N2 Sc1 Zr1 [R-3m, No. 166] by LDA (remark: doubtful: it includes the strain energy of another functional's geometry) → energy of formation -2.37 eV per atom
PtCu2Al [F-43m], (110) surface, 8.4 Å film by SOGGA (remark: doubtful) → density of states within about 0.2 eV of the Fermi level 0.300 states/eV per atom
AgTeSe4 [P2/c], (110) surface, 4.0 Å film by PBEsol → mean distance to the nearest neighbour 2.450 Å, distance between the film's outermost nuclei 1.827 Å, shortest distance between two atoms 2.336 Å
SbTaO4 [Pnna], N substituting for O (2-fold site), 3.12% N by PBEsol → calculated gap between filled and empty levels 0.310 eV
Fe15 Pd1 [Pm-3m, No. 221] by PBEsol → density of states within about 0.4 eV of the Fermi level 0.953 states/eV per atom, spin polarisation near the Fermi level 13.90 %, largest spin moment on one atom 2.399 μB
N1 Sc2, (001) slab, thickness of about 7 Å, with substitution of the outermost Sc by Ga by HSE06 → calculated band gap 0.00 eV
Al5 Ga2 In1 Se6 Te2 [Pm, No. 6] by rev-vdW-DF2 → hole mass (harmonic mean over directions) 0.314 m_e, energy of mixing from In3GaTeSe3 and Al3GaTeSe3 in the R3m structure -2.216 meV/atom
B1 Pt2 Rh1 [Pmmn, No. 59], neutral rhodium-site vacancy (VRh), vs. pure elements, 32 atoms/cell by r2SCAN+SOC (remark: doubtful: it includes the strain energy of another functional's geometry) → defect formation energy 1.14 eV
La1 Ni6 Si4 [P-6m2, No. 187], substitutional gallium on the silicon site (GaSi) (9-fold site), substitution level 1/12 by TM (remark: doubtful: it includes the strain energy of another functional's geometry) → substitution energy 0.90 eV
rutile GeO2 [P42/mnm], Rh substituting for Ge, 1 in 16 by r2SCAN0 (remark: doubtful) → calculated widest gap near the Fermi level 3.024 eV [observed: undoped GeO2 (rutile, P42/mnm): band gap 4.68 eV (10 K, optical absorption)]
Nb2 Rh9 Sc1 [P4/mmm, No. 123], substitutional platinum on the rhodium site (PtRh) (site 4 of 4), dopant: Pt, 2.78% by HSE06 → density of states within about 0.4 eV of the Fermi level 0.466 states/eV per atom
La1 Ni2 Sc1 Si2 [P-3m1, No. 164] by HISS → calculated band gap 0.00 eV